Simulation summary

crystal	symmetry	case	theory	remark	result	experiment
Al2As3Ga	I-4m2, No. 119	-	GFN1-xTB (tight binding)	-	volume per atom 22.4 Å^3/atom	-
BaH2	P63/mmc	-	DFT-LDA	doubtful: it includes the strain energy of another functional's geometry	relative energy vs. the Pnma polymorph -0.82 meV per atom	-
Ca3In2P4	Pnnm, No. 58	-	PBE0@PBE	-	calculated smallest direct gap 2.136 eV	-
GeIr2Ni6Si7	Pm, No. 6	(001) biaxial strain, ε = +1%	DFT-LDA	-	calculated band-gap energy 0.00 eV	-
NbO6Sr2Ti	P4/mmm, No. 123	uniaxial strain ε = +1% along [100]	PET-MAD-S 1.6 (machine-learned potential)	-	total energy per atom referenced to zero strain 1.177 meV per atom; uniaxial stress (tension positive) 2.971 GPa	-
AlPb2NbO6	Pmm2	-	r²SCAN	-	mass density 8.505 g/cm^3; mean nearest-neighbor separation 2.032 Å; a-axis lattice constant 3.933 Å; unit cell dimension b 7.817 Å; c-axis length 4.003 Å; mean Al-site bond distance (CN = 6) 1.966 Å	-
Ge2S3Sc2Se2	P3m1, No. 156	(0001) biaxial strain, ε = +1%	LDA (VWN)	-	calculated band-gap energy 0.82 eV	-
Bi3In4Sb	Pmma, No. 51	Pmma-type order, 50% pairs of dissimilar atoms	PBE+D3(BJ)	-	calculated band-gap energy 0.00 eV	-
AlHgO8W2	C2/c, No. 15	-	PET-MAD-S 1.6 (machine-learned potential)	-	Voigt–Reuss–Hill shear modulus 51.77 GPa; Hill-averaged Young's modulus 128.2 GPa; polycrystalline Poisson's ratio ν (Hill average) 0.238; polycrystalline longitudinal elastic wave velocity vl 4.177 km s⁻¹; polycrystalline shear wave velocity 2.450 km s⁻¹; Debye temperature from elastic constants 357.2 K	-
Mg4O8SiSn	F-43m, No. 216	(001) plane strained biaxially by -2.4%, remaining dimensions unchanged	SevenNet-0 (machine-learned potential)	-	total energy per atom referenced to zero strain 13.50 meV per atom; mean biaxial stress (tension positive) -8.919 GPa	-
CuAu-I ordered In0.5Ga0.5As	-	+3% strain along [110], no Poisson relaxation	PBE+D3(BJ)	-	total energy per atom referenced to zero strain 6.242 meV per atom; uniaxial stress (tension positive) 2.512 GPa	-
Ge6SeTe5	Cm	-	DFT-LDA	-	frequency of the lowest Γ-point optical mode (negative values denote imaginary frequencies) 40.30 cm^-1	-
O6SnSr2Zr	P4/mmm, No. 123	-	HSE06@PBE	-	calculated band-gap energy 3.96 eV	-
BST 50/50	P4/mmm, No. 123	(100) biaxial strain, ε = -2.4%	GGA-PBE	-	total energy per atom referenced to zero strain 16.38 meV per atom; mean biaxial stress (tension positive) -8.802 GPa	-
strontium hafnium oxide	R3m, No. 160	-	GW (G0W0 from PBE)	-	calculated smallest direct gap 5.846 eV	SrHfO3 (Pnma): band gap 6.1 eV (film, spectroscopic ellipsometry)
SSb	P63/mmc, No. 194	-	GGA-PBEsol	-	volume per atom 21.7 Å^3/atom	-
rhombohedral dibismuth triselenide	R-3m, No. 166	(0001) biaxial strain, ε = -1%	optB88-vdW	-	total energy per atom referenced to zero strain 1.529 meV per atom; mean biaxial stress (tension positive) -0.827 GPa	-
indium mononitride	P-6m2, No. 187	-	DFT-LDA	-	D(E) averaged from about 0.2 eV below to about 0.2 eV above EF 0.169 states/eV per atom; average Fermi velocity 4.137 10⁵ m/s; E − EWZ 544.7 meV per atom	-
PtRu11	Pmm2, No. 25	uniaxial strain ε = +0.75% along [100]	r²SCAN	-	longest center-to-vertex distance in the Pt coordination polyhedron 2.729 Å; average lateral strain -0.188 %	-
CuAu-ordered GaAlN2	P-4m2	-	r²SCAN	-	volume per atom 10.9 Å^3/atom	-
fluorite-type cobalt disilicide	Fm-3m, No. 225	-	r²SCAN	without LO-TO splitting	highest-frequency Γ mode without LO–TO splitting 351 cm^-1	-
Si2CGe	P3m1	-2% biaxial strain in the (10-10) plane	GFN1-xTB (tight binding)	-	D(E) averaged from about 0.2 eV below to about 0.2 eV above EF 0.049 states/eV per atom; total energy per atom referenced to zero strain 10.42 meV per atom; mean biaxial stress (tension positive) -5.170 GPa	-
ordered InSe0.75S0.25	P3m1, No. 156	-	PET-MAD-S 1.6+D3(BJ) (machine-learned potential)	-	Voigt–Reuss–Hill shear modulus 15.59 GPa; Hill-averaged Young's modulus 39.92 GPa; elastic tensor component C11 70.93 GPa; elastic tensor component C12 25.05 GPa; elastic tensor component C13 12.40 GPa; elastic tensor component C33 43.00 GPa	-
CdZn3O4	Cm	-	PBE0@PBE	-	calculated band-gap energy 2.68 eV	CdZn3O4 (alloy, P63mc): band gap 2.46 eV (film, near-band-edge luminescence)
Ag4NiPdSn2	P-4m2, No. 115	shear strain of +4.5% between the [001] and [110] directions	PW91	doubtful	D(EF) 0.428 states/eV per atom	-
Co2GeNi2Si3	Pm, No. 6	-	PET-OMat-S (machine-learned potential)	-	formation energy per atom -0.43 eV per atom	-
ZrHf7Si8	Pmmm	at 16 GPa	r²SCAN	-	a-axis lattice constant 3.794 Å; unit cell dimension b 7.568 Å; c-axis length 8.690 Å; mass density 10.42 g/cm^3; mean nearest-neighbor separation 2.677 Å; shortest center-to-vertex distance in the Zr coordination polyhedron 2.688 Å	-
RhAg2Cu2Al5	Cm	-	SevenNet-l3i5 (machine-learned potential)	-	K0 109 GPa	-
InN2Y	P4/mmm, No. 123	-	PET-MAD-S 1.6 (machine-learned potential)	-	formation energy per atom -0.96 eV per atom	-
Cu2Sb-type dimanganese antimonide	-	uniaxial strain ε = -1.5% along [001]	GGA-PBE	doubtful	total energy per atom referenced to zero strain 1.392 meV per atom	-
I-aurous bromide	I41/amd, No. 141	-	r2SCAN+D3(BJ)	-	calculated band-gap energy 2.14 eV	-
Al2O6SrZr	I-42m, No. 121	under an applied pressure of 10 GPa	DFT-LDA	-	mh* (harmonic average over directions) 0.957 m_e	-